CrPS<sub>4</sub> (chromium thiophosphate), freestanding sheet / rev-vdW-DF2 / highest spin magnetic moment among all atomic sites: 2.751 Bohr magnetons
C<sub>4</sub>H<sub>8</sub>CuN<sub>2</sub>O<sub>4</sub> (P2<sub>1</sub>/c) / HSE06+D3 / highest spin magnetic moment among all atomic sites: 0.705 Bohr magnetons
Eu<sub>2</sub>Zn<sub>7</sub>Al (P-4m2) / hybrid DFT (HSE06) / highest spin magnetic moment among all atomic sites: 6.998 Bohr magnetons
Sr<sub>2</sub>CrTaO<sub>6</sub> (I4/m) / TASK (remark: not the ground state) / highest spin magnetic moment among all atomic sites: 2.966 Bohr magnetons / median optical transition energy: 8.033 eV
NaMoIn2F6 (Fm-3m) / hybrid DFT (HSE06) / highest spin magnetic moment among all atomic sites: 2.596 Bohr magnetons
MnAg2Sn (Fm-3m), on the lattice of MnPd2Sn / DFT (r2SCAN) / highest spin magnetic moment among all atomic sites: 4.042 Bohr magnetons
Ba<sub>3</sub>SrFe<sub>2</sub>O<sub>6</sub> (C2) / DFT (r2SCAN) / highest spin magnetic moment among all atomic sites: 3.401 Bohr magnetons
gamma-nickel orthosilicate, biaxial ε<sub>∥</sub> = +3%, (001) plane / PBEsol+U / highest spin magnetic moment among all atomic sites: 1.669 Bohr magnetons [experiment: Ni2SiO4 (Pnma): ordered moment = 2.08 μB (for Ni, the larger of two sites' moments, at 2 K, by neutron diffraction, on a powder)]
Sr<sub>2</sub>Cu<sub>2</sub>Cr<sub>2</sub>TeS<sub>5</sub> (Pm) / mBJ / highest spin magnetic moment among all atomic sites: 2.803 Bohr magnetons
FeCSi (C2/m), spins antiparallel between neighbouring (010) planes / DFT (PBEsol) / highest spin magnetic moment among all atomic sites: 0.583 Bohr magnetons / energy difference E − E(FM start): -16.66 meV per Fe atom
Pb<sub>2</sub>RuTaO<sub>6</sub> (P4/mmm), biaxial ε<sub>∥</sub> = +2%, (110) plane / HSE12s / highest spin magnetic moment among all atomic sites: 0.833 Bohr magnetons
Cr<sub>4</sub>SnS<sub>8</sub> (F-43m), ferromagnetic alignment / HSEsol / highest spin magnetic moment among all atomic sites: 3.020 Bohr magnetons